Computed values

- nickel copper gold nitride (Ni$_{2}$CuAuN) [P4/mmm, tetragonal]: DFT (r2SCAN) absolute value of the nuclear quadrupole coupling constant of copper 10.5 MHz, highest pure quadrupole resonance frequency of copper 5.23 MHz, electric field gradient V$_{zz}$ at N 2.57 ×10²¹ V/m², (V$_{xx}$ − V$_{yy}$)/V$_{zz}$ at the N site 0.00, absolute value of the nuclear quadrupole coupling constant of nitrogen 1.27 MHz, highest pure quadrupole resonance frequency of nitrogen 0.954 MHz
- calcium platinum germanide (Ca$_{3}$Pt$_{4}$Ge$_{4}$) [Immm, orthorhombic]: DFT (r2SCAN) unscreened plasma frequency 4.04 eV, r.m.s. Fermi speed 5.63 ×10⁵ m/s, ρ$_{0}$ × λ 17.7 ×10⁻¹⁶ Ω m², smallest principal plasma frequency 2.63 eV, ω$_{p}$,max 4.73 eV, ρ$_{0λ}$ along the best axis 13.2 ×10⁻¹⁶ Ω m²
- RbRhSeS [R3m]: DFT (r2SCAN) average Bader volume per Rb atom 25.6 Å3, average Bader volume per Rh atom 15.9 Å3, average Bader volume per Se atom 26.1 Å3, average Bader volume per S atom 22.7 Å3
- palladium chromium tantalum selenide (PdCr$_{2}$Ta$_{4}$Se$_{12}$) [C2/m, monoclinic]: r2SCAN+rVV10 average Bader volume per Pd atom 18.9 Å3, average Bader volume per Cr atom 10.9 Å3, average Bader volume per Ta atom 13.6 Å3, average Bader volume per Se atom 27.3 Å3
- C$_{10}$H$_{10}$N$_{4}$O$_{4}$S$_{2}$ [P2$_{1}$/c, monoclinic]: r2SCAN+rVV10 average net Bader charge per C atom 0.60 e, average net Bader charge per H atom 0.38 e, average net Bader charge per O atom -1.28 e, average net Bader charge per N atom -1.35 e, average net Bader charge per S atom 0.37 e
- FePd6Au2 [C2/m]: DFT (r2SCAN) g(E$_{F}$) 0.56 per eV per atom
- GaOsO4 [I41md]: hybrid DFT (HSE06) calculated E$_{g}$ (direct) 1.31 eV
- C16H14F6N4O6S2Te2 [P-1]: r2SCAN+rVV10 shifted to the HSE06 gap calculated absorption threshold measured from the band-gap energy 0.08 eV, lowest photon energy with direct absorption coefficient α$_{dir}$ ≥ 10 μm⁻¹ 2.17 eV, ideal PCE at 0.5 μm absorber thickness (direct transitions only) 19.9 %
- ScMg$_{2}$Pt$_{3}$ intermetallic [P4/mmm, tetragonal]: DFT (r2SCAN) scandium 3d occupation number per atom 1.9, occupied Sc 3d band center relative to the Fermi level -3.18 eV, platinum 5d occupation number per atom 9.3, occupied Pt 5d band center relative to the Fermi level -3.56 eV
- zirconium vanadium sulfide (ZrV$_{4}$S$_{8}$) [P6$_{3}$/mmc, hexagonal]: r2SCAN shifted to the HSE06 gap long-wavelength refractive index 3.93, electronic dielectric constant 15.4, refractive index at 589 nm 3.82, Δn (long-wavelength limit) 0.650, birefringence at 589 nm 0.799, lowest photon energy with direct absorption coefficient α$_{dir}$ ≥ 1 μm⁻¹ 1.08 eV
- CaPtP$_{2}$O$_{7}$ [Imma, orthorhombic]: DFT (r2SCAN) E$_{coh}$ with spin-orbit coupling 5.39 eV/atom
- Ca2MgRh3 [P63/mmc]: DFT (r2SCAN) average Bader volume per Ca atom 13.3 Å3, average Bader volume per Mg atom 6.3 Å3, average Bader volume per Rh atom 26.0 Å3
- Pd$_{3}$Ga intermetallic [I4/mcm, tetragonal]: DFT (r2SCAN) heat of formation -0.49 eV/atom
- EuC$_{2}$O$_{2}$N$_{2}$ [R3c, rhombohedral]: DFT (r2SCAN) bulk elastic modulus 62 GPa
- RbCuCl$_{3}$ (rubidium copper trichloride) [C2/c, monoclinic]: r2SCAN+U+rVV10 Néel temperature T$_{N}$ 30 K, mean-field transition temperature T$_{MF}$ 43 K, paramagnetic Curie temperature θ$_{p}$ -3.5 K, magnon bandwidth W 33 meV, maximum magnon velocity 11 km/s, lowest magnon velocity 5.0 km/s [experiment: RbCuCl3 (C2): Néel temperature 18.9 K (the upper of two very close transitions, from the heat capacity); RbCuCl3 (γ, C2): Curie-Weiss temperature -9 K (in the basal plane)]
- Rb3PuBr7 [Cm]: r2SCAN+rVV10 magnitude of the spin contribution to the plutonium magnetic moment in the presence of SOC 3.82 Bohr magnetons